Cd2Zn2SeTe3 in P-4m2, Bi substituting for Te (next to 4 Cd), 1 in 12 / SCAN+rVV10 (remark: doubtful) / theoretical largest gap near E$_F$ 0.432 eV
cubic CaSiO3 perovskite in Pm-3m, Mg substituting for Si, 1 in 8 / optB88-vdW / theoretical largest gap near E$_F$ 4.541 eV
double perovskite Sr2AlTaO6 in Fm-3m, Pd substituting for Ta, 1 in 4 / DD-PBE0 / theoretical largest gap near E$_F$ 3.091 eV / theoretical occupied-unoccupied gap 0.000 eV / total magnetic moment per cell 1 Bohr magnetons / maximum site-projected spin moment 0.087 Bohr magnetons
BiSb5Se6Te3 in P1, neutral Se vacancy (site 6 of 6), 30-atom cell / PBEsol0 / theoretical largest gap near E$_F$ 0.994 eV / theoretical occupied-unoccupied gap 0.994 eV
Cd$_5$Zn$_2$STe$_6$ in P1, No. 1, neutral native S interstitial, calculated in a cell of 28 atoms / GW (G0W0 from r2SCAN) / theoretical largest gap near E$_F$ 1.344 eV / theoretical occupied-unoccupied gap 1.344 eV
Ag$_2$ZnSnS$_2$Te$_2$ in Fmm2, No. 42 / CAM-B3LYP (remark: doubtful) / theoretical largest gap near E$_F$ 2.731 eV / theoretical occupied-unoccupied gap 2.731 eV
Rb$_2$ThSnS$_4$ in P2/m, No. 10 / DFT-HSE06 / theoretical largest gap near E$_F$ 2.041 eV / theoretical occupied-unoccupied gap 2.041 eV
ZrSSe in P6$_3$mc, No. 186, neutral Se-site vacancy, calculated in a cell of 24 atoms / r2SCAN+D3(BJ) (remark: doubtful: the moment doesn't fit the electron count, so bands are partly filled on this k-mesh) / theoretical largest gap near E$_F$ 0.286 eV / theoretical occupied-unoccupied gap 0.000 eV [experimental value: ZrSSe (P-3m1): band gap = 1.46 eV (single crystal, n-type, approximate)]
ordered In$_{0.875}$Ga$_{0.125}$Se$_{0.75}$S$_{0.25}$ in P3m1, No. 156, neutral native S interstitial, calculated in a cell of 48 atoms / GW (G0W0 from PBEsol) / theoretical largest gap near E$_F$ 1.297 eV / theoretical occupied-unoccupied gap 1.297 eV
double perovskite Ba$_2$YbNbO$_6$, N substitutional on O, site fraction 1/18 / DFT-HSE06 (remark: 4f levels left out; 4f moments left out) / theoretical largest gap near E$_F$ 2.408 eV / theoretical occupied-unoccupied gap 0.000 eV / total magnetic moment per cell 1 Bohr magnetons / maximum site-projected spin moment 0.636 Bohr magnetons
K2CdTiO4 in I-4, Hf substituting for Ti, 1 in 4 / MS2 / theoretical largest gap near E$_F$ 3.076 eV / theoretical occupied-unoccupied gap 3.076 eV
LaYTl$_2$S$_4$ in P2/m, No. 10, As substitutional on S (next to 2 La, 3 Tl and 1 Y), site fraction 1/16 / DFT-HSE06 (remark: doubtful: the moment doesn't fit the electron count, so bands are partly filled on this k-mesh) / theoretical largest gap near E$_F$ 1.648 eV / theoretical occupied-unoccupied gap 0.000 eV / total magnetic moment per cell 0.751 Bohr magnetons / maximum site-projected spin moment 0.326 Bohr magnetons
ordered Sc$_{0.125}$Ga$_{0.5}$Al$_{0.375}$N in Cm, No. 8 / HISS / theoretical largest gap near E$_F$ 5.005 eV / theoretical occupied-unoccupied gap 5.005 eV
BeZnTe$_2$ in P$\bar{4}$m2, No. 115, neutral Ar interstitial defect, calculated in a cell of 32 atoms / DFT-HSE06 / theoretical largest gap near E$_F$ 2.269 eV / theoretical occupied-unoccupied gap 2.269 eV
ZnSi$_{34}$C$_{35}$ in R3, No. 146 / HISS / theoretical largest gap near E$_F$ 2.056 eV / theoretical occupied-unoccupied gap 0.764 eV / maximum site-projected spin moment 0.333 Bohr magnetons
In4GaBAs6 in P1, Al substituting for B, 1 in 4 / DFT-HSE06 / theoretical largest gap near E$_F$ 0.473 eV / theoretical occupied-unoccupied gap 0.473 eV
ordered SnS$_{1.2}$Se$_{0.8}$ in P$\bar{3}$m1, No. 164, neutral native S interstitial, calculated in a cell of 45 atoms / HISS / theoretical largest gap near E$_F$ 1.202 eV / theoretical occupied-unoccupied gap 1.202 eV [experimental value: undoped SnS1.2Se0.8 (alloy, P-3m1): band gap = 1.71 eV (300 K, piezoreflectance)]
NaPbIrH$_6$ in F$\bar{4}$3m, No. 216, Sb substitutional on Pb, site fraction 1/4 / r2SCAN+rVV10 / theoretical largest gap near E$_F$ 1.186 eV / theoretical occupied-unoccupied gap 0.205 eV
Ga3B4P7 in I-4m2, Sn substituting for B (site 1 of 2), 12.5% Sn / DFT-PBEsol / theoretical largest gap near E$_F$ 0.208 eV / theoretical occupied-unoccupied gap 0.000 eV
MnGeO$_3$ in C2/c, No. 15, Ga substitutional on Ge, site fraction 1/8 / optB88-vdW (remark: not the ground state) / theoretical largest gap near E$_F$ 0.202 eV / theoretical occupied-unoccupied gap 0.052 eV
BaSb in P-62m, La substituting for Ba (site 2 of 2), 1 in 18 / DFT-r2SCAN / theoretical largest gap near E$_F$ 0.233 eV / theoretical occupied-unoccupied gap 0.000 eV
ordered MgIn$_{0.5}$Al$_{1.5}$O$_4$ in C2/m, No. 12 / DFT-HSE06 / theoretical largest gap near E$_F$ 5.338 eV / theoretical occupied-unoccupied gap 5.338 eV
PNO in P3$_2$, No. 145 / evGW0@r2SCAN / theoretical largest gap near E$_F$ 8.290 eV / theoretical occupied-unoccupied gap 8.290 eV
Ga8P3As5 in R3m / DFT-HSE06 / theoretical largest gap near E$_F$ 1.740 eV / theoretical occupied-unoccupied gap 1.740 eV
InAl3As2Sb2 in Cm, Ga substituting for In, 1 in 4 / GW (G0W0 from r2SCAN) / theoretical largest gap near E$_F$ 1.319 eV / theoretical occupied-unoccupied gap 1.319 eV
CaGa4O7 in C2/c / r2SCAN0 / theoretical largest gap near E$_F$ 5.567 eV / theoretical occupied-unoccupied gap 5.567 eV
Ca$_3$MgO$_4$ in Cmmm, No. 65, Sb substitutional on Mg, site fraction 1/4 / r2SCAN+D3(BJ)-ATM / theoretical largest gap near E$_F$ 2.050 eV / theoretical occupied-unoccupied gap 0.000 eV
AgIF$_6$ in Fm$\bar{3}$m, No. 225, Pt substitutional on Ag, site fraction 1/4 / DFT-HSE06 (remark: doubtful) / theoretical largest gap near E$_F$ 2.208 eV / total magnetic moment per cell 0.000 Bohr magnetons / maximum site-projected spin moment 0.000 Bohr magnetons
La$_4$NS$_3$Cl$_3$ in P6$_3$mc, No. 186, P substitutional on N, site fraction 1/4 / DFT-HSE06 / theoretical largest gap near E$_F$ 3.238 eV / theoretical occupied-unoccupied gap 3.238 eV
MgCd$_5$Te$_6$ in P$\bar{4}$m2, No. 115 / DFT-PBEsol / theoretical largest gap near E$_F$ 0.883 eV / theoretical occupied-unoccupied gap 0.883 eV
Ge3Si in Pmma, Pb substituting for Ge (site 3 of 3), 1 in 24 / HISS+SOC / theoretical largest gap near E$_F$ 0.991 eV / theoretical occupied-unoccupied gap 0.991 eV
Ba3PtO4 in I4/mmm / HSE12 / theoretical largest gap near E$_F$ 3.518 eV / theoretical occupied-unoccupied gap 3.518 eV